DFT results

r²SCAN gives V2CrFe [Fm-3m] (on the lattice of V2MoFe) (remark: doubtful) an average nearest-neighbor distance ⟨dNN⟩ of 2.556 Å and an avg. NN distance at the Cr site (8 neighbors) of 2.556 Å.

r²SCAN predicts that Fe2Ir2Pd3 [R3m] (on the lattice of Fe2Co2Pd3) has a magnetic moment per atom of 1.1 μB/atom.

r²SCAN predicts that chalcopyrite AgAlS₂ (-1% biaxial strain in the (100) plane) has a calculated VBM–CBM gap of 2.5 eV. Experimentally, unstrained AgAlS2 (I-42d) has a band gap of 3.13 eV (single crystal, room-temperature gap).

r²SCAN gives TaNbAsBi [Cm] an avg. NN distance at the Bi site (6 neighbors) of 2.900 Å.

PET-OMat-S (machine-learned potential) gives In₂Ga₃Al₂As₇ [R3m, no. 160] a bulk elastic modulus of 57 GPa.

PET-OMat-S (machine-learned potential) predicts that CrV₂CN₂ [I4/mmm, no. 139] (remark: not the ground state) has a ΔHf of -0.7 eV/atom.

r2SCAN+D3(BJ) predicts that NbMo2Se4Te2 [P-6m2] (+0.8% uniaxial strain along [11-20]) has an average lateral strain of -0.241 %.

PBEsol gives RbTe [Pbam] a directionally averaged hole effective mass (harmonic mean) of 0.549 mₑ.

MACE-MPA-0 (machine-learned potential) predicts that TaCo₃Al₂ [P4/mmm, no. 123] (remark: without LO-TO splitting) has a highest optical phonon frequency at Γ of 341 1/cm.

PBEsol predicts that LaIr₂In₉ [P6/mmm, no. 191] has an average volume per atom of 23 Å3/atom.

r²SCAN gives ordered Ga₀.₇₅Al₀.₂₅As [P3m1, no. 156] a ΔHf of -0.5 eV/atom.

HSE06 gives rhombohedral KNbO3 [R3m] a calculated VBM–CBM gap of 3.9 eV.

PBEsol gives HfAl₂F₈ [C2/m, no. 12] (+1% biaxial strain in the (010) plane) a calculated VBM–CBM gap of 2.6 eV.

r²SCAN gives BaPb₃ [Pm3̄m, no. 221] (remark: doubtful) a DOS near EF (about ±0.2 eV) of 0.369 states/eV per atom and an average vF of 4.470 10⁵ m/s.

PBEsol predicts that TaNb₂Mn₃ [I4/mmm, no. 139] (I4/mmm order with 56% unlike pairs) has a DOS near EF (about ±0.4 eV) of 0.459 states/eV per atom and an energy relative to the P4/mmm ordering of 0.337 meV atom⁻¹.

WC predicts that Cd₂Ta₂O₇ [C2/m, no. 12] (remark: doubtful: it includes the strain energy of another functional's geometry) has a ΔHf of -2.3 eV/atom.

vdW-DF2 predicts that antifluorite Mg₂Ge has a calculated VBM–CBM gap of 0.4 eV. In experiments on it, the band gap is 0.74 eV (extrapolated to 0 K).

PBEsol gives Cs₂HfBr₅I [I4mm, no. 107] (+2% biaxial strain in the (110) plane) (remark: doubtful) a conduction-band effective mass of 1.41 mₑ.

LDA predicts that SrZnIn [C2/m, no. 12] has a DOS near EF (about ±0.2 eV) of 0.505 states/eV per atom.

HSE12s predicts that CaVCrB₆ [Imm2, no. 44] (+0.8% biaxial strain in the (001) plane) has an average volume per atom of 9 Å3/atom.

HSE06 predicts that MgCd2Hg2Te5 [Imm2] (+3% biaxial strain in the (001) plane) has a calculated lowest direct band-gap energy E_dir of 0.873 eV, an energy relative to the unstrained structure of 7.456 meV atom⁻¹ and a half-trace of the in-plane stress tensor (compression negative) of 1.162 GPa.

r²SCAN predicts that WNi7 [I4/mmm] (on the lattice of WPd7) has a magnetic moment per atom of 0.3 μB/atom.

r²SCAN predicts that La₂Mo₂C₃ [C2/m, no. 12] (+1.5% biaxial strain in the (100) plane) (remark: doubtful: the average over energy may be far from the value at the Fermi level itself, and can even change the other way) has a DOS near EF (about ±0.2 eV) of 0.390 states/eV per atom.

LDA predicts that TiSi₄C₄Sn [Cm, no. 8] (remark: doubtful: it includes the strain energy of another functional's geometry) has a ΔHf of 0.2 eV/atom.